K4PbO4 (P-1), at 0.5 GPa by r²SCAN → lattice constant a 6.562 Å, lattice constant b 6.567 Å, lattice constant c 9.839 Å, density 3.831 g/cm³, mean distance to the nearest neighbour 2.338 Å, shortest distance from O to its first shell of neighbours 2.074 Å [experiment: K4PbO4 (P-1): a = 6.586, b = 6.584, c = 9.866 Å (diffraction, on the paper's own axes)]
V2Co9Ni3As7 (P-6, No. 174) by GGA-PBE → lattice constant a 9.304 Å, lattice constant c 3.568 Å
CoSi2 (Cmce) by GGA-PBEsol → lattice constant a 10.33 Å, lattice constant b 5.340 Å, lattice constant c 5.343 Å, density 5.189 g/cm³, mean distance to the nearest neighbour 2.331 Å, shortest distance from Co to another atom 2.320 Å [experiment: CoSi2 (fluorite, Fm-3m): density = 4.94 g/cm³ (pycnometry)]
ordered Ta0.5Nb0.5P (Imm2, No. 44) by LDA → lattice constant a 3.294 Å, lattice constant b 3.307 Å, lattice constant c 11.25 Å, density 9.099 g/cm³, mean distance to the nearest neighbour 2.504 Å, shortest distance from Nb to its first shell of neighbours 2.504 Å